DFT results

* AuBiS2 (R-3m), -0.75% (0001) biaxial strain: N12 energy relative to the unstrained cell 0.670 meV/atom, mean in-plane stress, positive in tension -0.367 GPa
* Y6WO12 (R-3), +1.5% (11-20) biaxial strain: DFT-r2SCAN lowest optical phonon at the zone centre (negative if imaginary) 106.9 cm⁻¹, mean electronic relative permittivity 4.189, long-wavelength refractive index (mean over directions) 2.047
* Mg4GeSn (R-3m): PET-OMAD-S (machine-learned potential) bulk modulus 45 GPa
* Sr2H4SeS3 (Cm), -3% axial strain along [001] at fixed cross-section: r2SCAN+D3(BJ) (remark: without LO-TO splitting) highest zone-center phonon 2684 cm⁻¹
* AlScN2 (P-4m2): DFT-PBEsol density 3.372 g/cm³, mean distance to the nearest neighbour 1.967 Å, lattice constant a 3.254 Å, lattice constant c 4.648 Å, mean distance from the Sc site to its 4 nearest neighbours 2.071 Å
* Ti4CN (I-4m2): DFT-r2SCAN phonon-limited resistivity at 300 K 28.7 μΩ cm
* Zn2HfO4 (C2/m): SevenNet-l3i5+D3(BJ) (machine-learned potential) volume 12.6 Å³ per atom
* AsSeCl (P3m1), P = 2 GPa: PET-MAD-S 1.6+D3(BJ) (machine-learned potential) lowest optical phonon at the zone centre (negative if imaginary) 109.6 cm⁻¹
* BaSrSe2O6 (R-3): HLE17 calculated band gap 5.05 eV
* CuS (P63mc), +1.2% biaxial strain in the (0001) plane: DFT-r2SCAN volume 17.4 Å³ per atom; vs expt.: unstrained CuS (P63/mmc): volume = 16.82 Å³/atom (55 K, diffraction)
* B2 PdIn, [111] axis strained uniaxially by +0.75%: SOGGA density of states within about 0.2 eV of the Fermi level 0.334 states/eV per atom, mean Fermi velocity 10.31 10⁵ m/s, energy relative to the unstrained cell 0.356 meV/atom, uniaxial stress, positive in tension 1.114 GPa
* ZrPdCuSn (F-43m): TM formation energy -0.56 eV per atom